- BiSbSe3, I(Se) defect (next to 3 Sb) in a sheet, 1 out of 21: PBEsol lattice constant a 4.102 Å, height between the outermost atoms 7.206 Å, mean distance from the doped site to its 3 nearest neighbours 3.188 Å, change in area per atom 2.265 %
- WC-type niobium mononitride, Bi(Nb) defect, Bi doping level: 5.56%: PBEsol lattice constant a 2.952 Å, lattice constant c 2.888 Å, mean distance from the doped site to its 6 nearest neighbours 2.420 Å, change in volume per atom 2.247 %
- RhNiAs (space group No. 129): PBEsol lattice constant a 3.563 Å, lattice constant c 6.124 Å; vs experimental value: a = 3.55, c = 6.157 Å (diffraction)
- Li5In4 (space group P-3m1): PBEsol lattice constant a 4.716 Å, lattice constant c 8.780 Å, density 4.850 g/cm³, mean distance to the nearest neighbour 2.858 Å, shortest distance between two atoms 2.819 Å
- TiMo3CN3 (space group No. 156): PBEsol lattice constant a 2.853 Å, lattice constant c 11.16 Å
- osmium diantimonide (OsSb2), thin (100)-oriented layer, with a thickness of about 9 Å: PBEsol lattice constant a 3.205 Å, lattice constant b 6.691 Å, mean distance to the nearest neighbour 2.569 Å, height between the outermost atoms 8.248 Å
- InGaN2 (space group No. 31): PBEsol lattice constant a 3.343 Å, lattice constant b 5.880 Å, lattice constant c 5.409 Å, density 6.640 g/cm³, mean distance to the nearest neighbour 1.989 Å, shortest distance between two atoms 1.926 Å
- GeSnO4 (space group No. 65): PBE lattice constant a 6.645 Å, lattice constant b 6.527 Å, lattice constant c 3.086 Å, density 6.334 g/cm³, mean distance to the nearest neighbour 1.952 Å, mean distance from Ge to its 6 nearest neighbours 1.946 Å
- TaMoN2 (space group P63/mmc): r2SCAN lattice constant a 2.899 Å, lattice constant c 11.48 Å
- TiSnO4 (space group No. 216), Ga(Ti) defect, 1 out of 4: PBEsol lattice constant a 8.609 Å, mean distance from the doped site to its 4 nearest neighbours 1.804 Å, change in volume per atom 0.041 %
- zirconium titanate (ZrTiO4) (space group No. 12), Nb(Ti) defect, 1 out of 6: PBEsol lattice constant a 10.86 Å, lattice constant b 3.905 Å, lattice constant c 7.823 Å, mean distance from the doped site to its 6 nearest neighbours 1.985 Å, change in volume per atom 1.113 %
- ScInN2 (space group No. 25), C(N) defect (site 5 of 6), C doping level: 16.7%: r2SCAN lattice constant a 3.239 Å, lattice constant b 4.683 Å, lattice constant c 9.746 Å, mean distance from the doped site to its 6 nearest neighbours 2.334 Å, change in volume per atom 1.880 %